HSE06@PBE run on AlGa₃In₂N₆ in P3m1, No. 156 finished: theoretical widest gap in the density of states around E_F = 1.527 eV, theoretical energy of the lowest unoccupied state relative to the highest occupied state = 1.527 eV
mBJ run on Al₄ScYN₆ in Cm, No. 8, S substituting for N (next to 3 Al and 1 Sc), 1 of 18 replaced finished: theoretical widest gap in the density of states around E_F = 3.415 eV, theoretical energy of the lowest unoccupied state relative to the highest occupied state = 0.000 eV
HSE06@PBE run on Mo₃WS₈ in Imm2, No. 44 finished: theoretical widest gap in the density of states around E_F = 1.297 eV, theoretical energy of the lowest unoccupied state relative to the highest occupied state = 1.297 eV
vdW-DF-C09 run on SiGe in Amm2, No. 38, Al substituting for Si (next to 4 Ge), 6.25% Al doping, in-plane biaxial strain of -1.2%, (100) orientation (pseudocubic {110}) finished: theoretical widest gap in the density of states around E_F = 0.235 eV, theoretical energy of the lowest unoccupied state relative to the highest occupied state = 0.000 eV; vs experiment: Si0.5Ge0.5 (alloy, amorphous): optical gap 1.45 eV (film, hydrogenated a-Si,Ge:H, about 50 at.% Ge, glow discharge, Tauc plot)
DFT (r2SCAN) run on MgCdS2 in P3m1 finished: theoretical widest gap in the density of states around E_F = 2.487 eV, theoretical energy of the lowest unoccupied state relative to the highest occupied state = 2.487 eV
hybrid DFT (HSE06) run on GeSi₂O₆ in C2, No. 5 finished: theoretical widest gap in the density of states around E_F = 6.492 eV, theoretical energy of the lowest unoccupied state relative to the highest occupied state = 6.492 eV
DFT (PBEsol) run on Al₅GaAs₆ in Pmm2, No. 25, neutral vacancy on the As sublattice (site 1 of 4), simulation box of 24 atoms (remark: doubtful: the moment doesn't fit the electron count, so bands are partly filled on this k-mesh) finished: theoretical widest gap in the density of states around E_F = 0.239 eV, theoretical energy of the lowest unoccupied state relative to the highest occupied state = 0.000 eV
DFT-LDA run on SnAl₆ZnN₈ in Pm, No. 6 finished: theoretical widest gap in the density of states around E_F = 2.425 eV, theoretical energy of the lowest unoccupied state relative to the highest occupied state = 2.425 eV
hybrid DFT (HSE06) run on Ga₂InAlO₆ in R3, No. 146, Hg substituting for Al, 1 of 4 replaced finished: theoretical widest gap in the density of states around E_F = 2.657 eV, theoretical energy of the lowest unoccupied state relative to the highest occupied state = 0.000 eV, net spin magnetisation per cell = 1 μB, largest atomic spin magnetic moment = 0.191 μB
HSE06@PBE run on β-AlGaO₃ finished: theoretical widest gap in the density of states around E_F = 5.184 eV, theoretical energy of the lowest unoccupied state relative to the highest occupied state = 5.184 eV; vs experiment: AlGaO3 (alloy, R-3c): band gap 6.45 eV (film, XPS energy-loss onset)
hybrid DFT (HSE06) run on MgZn4O5 in I-4, neutral O vacancy (next to 4 Zn), 40-atom cell finished: theoretical widest gap in the density of states around E_F = 2.908 eV, theoretical energy of the lowest unoccupied state relative to the highest occupied state = 2.908 eV; vs experiment: Zn0.8Mg0.2O (alloy, wurtzite, P63mc): optical gap 3.75 eV (film, 300 K, nominal composition, Mg fraction 0.1725 by EDX, Tauc plot of absorption)
HSE06@PBE run on ZrCdO₃ in R3c, No. 161 finished: theoretical widest gap in the density of states around E_F = 4.156 eV, theoretical energy of the lowest unoccupied state relative to the highest occupied state = 4.156 eV
PBE0+D4 run on AlGaIn₅N₇ in R3m, No. 160, neutral Al-on-In antisite (site 3 of 5), simulation box of 42 atoms finished: theoretical widest gap in the density of states around E_F = 1.666 eV, theoretical energy of the lowest unoccupied state relative to the highest occupied state = 1.666 eV
DFT (r2SCAN) run on Ga₂SeS, freestanding sheet finished: theoretical widest gap in the density of states around E_F = 2.647 eV, theoretical energy of the lowest unoccupied state relative to the highest occupied state = 2.647 eV
WC run on 2H delafossite AlCuO₂ finished: theoretical widest gap in the density of states around E_F = 1.761 eV, theoretical energy of the lowest unoccupied state relative to the highest occupied state = 1.761 eV
HSEsol run on double perovskite MoZnBa₂O₆, neutral vacancy on the Zn sublattice, simulation box of 40 atoms finished: theoretical widest gap in the density of states around E_F = 3.154 eV, theoretical energy of the lowest unoccupied state relative to the highest occupied state = 0.000 eV, net spin magnetisation per cell = 2 μB, largest atomic spin magnetic moment = 0.155 μB